{"compound": "Nb2O3", "space_group": "C2/c", "method": "DFT-r2SCAN", "formation energy per atom [eV atom⁻¹]": -2.55}
{"compound": "Sr3CaFe2Re2O11", "space_group": "P4/mmm", "method": "r2SCAN+U", "total magnetic moment per atom [μB/atom]": 0.00}
{"compound": "Li3In2Se4F", "space_group": "R-3m", "method": "DFT-r2SCAN", "total magnetic moment per atom [μB/atom]": 0.00}
{"compound": "NiSn2O5", "space_group": "P6_3/mmc", "method": "r2SCAN+U+rVV10", "formation energy per atom [eV atom⁻¹]": -1.50}
{"compound": "ZrV10O16", "space_group": "C222", "method": "r2SCAN+U", "remark": "not an altermagnet, but too close in energy to one to be ranked", "transport spin polarization for the optimal current direction [%]": 0.00, "maximum altermagnetic spin splitting [eV]": 0.00, "average AM spin splitting [eV]": 0.000}
{"compound": "Zr5Co3C", "space_group": "P4/mmm", "method": "DFT-r2SCAN", "shear modulus G [GPa]": 73, "Young's modulus E [GPa]": 187}
{"compound": "Sc2FeRh4SiB2", "space_group": "P4/mbm", "method": "DFT-r2SCAN", "volume [Å3/atom]": 12.3}
{"compound": "NaCr5C9Se8", "space_group": "C2/m", "method": "DFT-PBEsol", "total magnetic moment per atom [μB/atom]": 0.00}
{"compound": "CuCd4O(OH)3Cl4", "space_group": "P3m1", "method": "a fit to the RPA's screening (on r2SCAN's bands)", "screening wavenumber [Å⁻¹]": 1.33}
{"compound": "LuFe2GeC", "space_group": "Cmcm", "method": "DFT-r2SCAN", "shear modulus G [GPa]": 76, "Young's modulus E [GPa]": 194}
{"compound": "PtHf2S5", "space_group": "P-1", "method": "r2SCAN+rVV10", "formation energy per atom [eV atom⁻¹]": -1.44}
{"compound": "Cd3ZnSe4", "space_group": "P-43m", "method": "r2SCAN+rVV10", "bulk modulus B0 [GPa]": 57}
{"compound": "SrF2", "space_group": "P4/nmm", "method": "DFT-HSE06", "calculated direct gap Eg^dir [eV]": 8.76}
{"compound": "AlPO4", "space_group": "P2_1", "method": "DD-r2SCANH", "calculated E_gap [eV]": 10.62, "lab value": "AlPO4 (phase not stated): optical gap 8.1 eV"}
{"compound": "Li2MgZnP2", "space_group": "P-4m2", "system": "(201) surface", "method": "DFT-r2SCAN", "E_surf [J m-2]": 0.71}
{"compound": "antifluorite Ir2P(111)", "method": "DFT-r2SCAN", "E_surf [J m-2]": 2.05}
{"compound": "BaBiVO5", "space_group": "P1", "method": "r2SCAN+rVV10", "mass per unit volume [g/cc]": 6.18, "cohesive energy of the solid [eV atom⁻¹]": 5.52}
{"compound": "Be15Si2P10", "space_group": "Imm2", "method": "DFT-r2SCAN", "formation energy per atom [eV atom⁻¹]": -0.26}
{"compound": "orthorhombic TiNiSi", "space_group": "Pnma", "method": "DFT-r2SCAN", "volume [Å3/atom]": 13.0, "lab value": "volume 13.19 Å³/atom (diffraction)"}
{"compound": "Sr2Sb2Te3", "space_group": "R-3m", "system": "(01-15) surface", "method": "r2SCAN+rVV10", "E_surf [J m-2]": 0.35}
{"compound": "AgAsO3", "space_group": "R-3", "method": "DFT-r2SCAN", "shear modulus G [GPa]": 32, "Young's modulus E [GPa]": 88}
{"compound": "CoHfSnO6", "space_group": "P2_12_12", "method": "r2SCAN+U+rVV10", "formation energy per atom [eV atom⁻¹]": -2.19}
{"compound": "TiMoSi2", "space_group": "Cm", "system": "NM calculation", "method": "DFT-r2SCAN", "mass per unit volume [g/cc]": 5.78, "cohesive energy of the solid [eV atom⁻¹]": 5.33, "density of states at the Fermi level [per eV per atom]": 0.58}
{"compound": "YMnInO5", "space_group": "P2_1/c", "method": "r2SCAN+U", "formation energy per atom [eV atom⁻¹]": -2.48}
{"compound": "CoMoN2", "space_group": "P6_3/mmc", "system": "NM calculation", "method": "DFT-r2SCAN", "shear modulus G [GPa]": 186, "Young's modulus E [GPa]": 472}
{"compound": "L21 Ru2FeSi", "method": "DFT-r2SCAN", "bulk modulus B0 [GPa]": 270}
{"compound": "MnSnS2", "space_group": "Pmn2_1", "method": "r2SCAN+rVV10", "calculated direct gap Eg^dir [eV]": 0.76}
{"compound": "HgInBiTe", "space_group": "Cmmm", "method": "r2SCAN+rVV10", "mass per unit volume [g/cc]": 7.00, "energy relative to competing phases [meV/atom]": 197, "cohesive energy of the solid [eV atom⁻¹]": 2.14, "density of states at the Fermi level [per eV per atom]": 0.04}
{"compound": "IrN2O7", "space_group": "P21", "method": "r2SCAN+rVV10", "volume [Å3/atom]": 11.1}
{"compound": "Ba2Ag2WTe5", "space_group": "P1", "method": "DFT-r2SCAN", "mass per unit volume [g/cc]": 6.92, "energy relative to competing phases [meV/atom]": 59, "cohesive energy of the solid [eV atom⁻¹]": 3.78, "density of states at the Fermi level [per eV per atom]": 0.08}
{"compound": "MoMn3Ga2C2", "space_group": "P3m1", "method": "DFT-r2SCAN", "remark": "the magnetic order is undecided", "largest site-resolved magnetic moment [μB]": 2.39, "magnetization [T]": 0.00, "magnitude of the spin polarization at the Fermi level [%]": 0.00, "ferromagnetic stabilization energy relative to the lowest competing magnetic order [meV per magnetic atom]": -14}
{"compound": "KMn2P2", "space_group": "I4/mmm", "method": "DFT-r2SCAN", "volume [Å3/atom]": 20.9}